According to r2SCAN, zircon-type ScPO4 [I41/amd] has an energy of formation of -3.17 eV/atom.
At the r2SCAN level, Al2GaFe5 [No. 123] shows an energy of formation of 0.01 eV/atom.
According to r²SCAN+rVV10, TeSe3O [P1] has an energy of formation of -0.23 eV/atom.
According to r2SCAN, AlGaMgS4 [No. 82] has an energy of formation of -1.23 eV/atom.
According to r2SCAN, ZnPtCa2 [No. 38] has an energy of formation of -0.70 eV/atom.
At the r²SCAN+rVV10 level, Zn2GeS4 [No. 121] shows an energy of formation of -0.72 eV/atom.
According to r2SCAN, Pb4KSe5 [No. 87] has an energy of formation of -0.72 eV/atom.
At the r2SCAN level, RhMg3La [No. 11] shows an energy of formation of -0.37 eV/atom.
At the r²SCAN+rVV10 level, Sb16Se3 [No. 166] shows an energy of formation of -0.06 eV/atom.
At the r2SCAN level, Ni6Ti7 [No. 166] shows an energy of formation of -0.35 eV/atom.
At the HSE06 level, BaCaMgP2 [Cmc21] shows an energy of formation of -1.12 eV/atom.
At the r2SCAN level, Al3Hf2ScC5 [No. 194] (no spin) shows an energy of formation of -0.64 eV/atom.
At the r²SCAN+rVV10 level, CuNb2Si2 [No. 12] shows an energy of formation of -0.54 eV/atom.
At the r²SCAN+U level, Ni2BaF6 [No. 162] shows an energy of formation of -2.93 eV/atom.
At the r2SCAN level, Ho4PS3 [No. 139] shows an energy of formation of -2.22 eV/atom.
According to r2SCAN, InMgLi2 [No. 225] has an energy of formation of -0.27 eV/atom.
At the HSE06 level, CaWO4 [I41/a] shows an energy of formation of -2.67 eV/atom. Experimentally, it has a formation enthalpy of -387 kcal/mol (298 K).
According to r2SCAN, ZrNbRh6 [Fm-3m] has an energy of formation of -0.66 eV/atom.
According to HSEsol, Ag2BaO2 [No. 141] has an energy of formation of -1.17 eV/atom.
At the HSE06 level, magnesium niobate [No. 60] shows an energy of formation of -2.83 eV/atom. When it is measured, the formation enthalpy is -2576 kJ/mol (powder, DSC heat of reaction of MgO with Nb2O5).
According to r²SCAN+U, fresnoite-type VBa2Si2O8 has an energy of formation of -3.17 eV/atom.
According to r2SCAN, In [I4/mmm] has an energy of formation of 0.00 eV/atom.
According to r²SCAN+rVV10, InAsS4 [No. 82] has an energy of formation of -0.31 eV/atom.
At the r2SCAN level, In3AuO6 [No. 2] shows an energy of formation of -1.40 eV/atom.